DFT results

| Compound | Symmetry | Case | observed | Functional | Result |
|---|---|---|---|---|---|
| HfSi5N8 | I-4 | - | - | DFT (PBEsol) | volume 10.5 Å^3/atom |
| C2N2NbTi5 | C2, #5 | biaxial ε_∥ = -1%, (001) plane | - | r2SCAN meta-GGA | density of states within about 0.2 eV of the Fermi energy 0.571 states/eV per atom; E_strain 3.640 meV per atom; average in-plane normal stress (+ tensile, − compressive) -4.880 GPa |
| hieratite (KSF) | - | +1.6% strain along [001], no Poisson relaxation | - | DFT (PBE) | static relative permittivity 6.4 |
| AlSb (aluminium antimonide) | - | biaxial ε_∥ = +3%, (111) plane | unstrained AlSb (F-43m): volume 28.86 Å³/atom (diffraction) | DFT (PBE) | volume 31.5 Å^3/atom |